How well do first-principles methods describe NiAs-type FeN?

Volume: lab: 7.29 Å³/atom (diffraction) | calculated: r²SCAN 8.67 Å³/atom
Bulk modulus: lab: 198 GPa (synchrotron powder XRD in a diamond anvil cell) | calculated: r²SCAN 83.8 GPa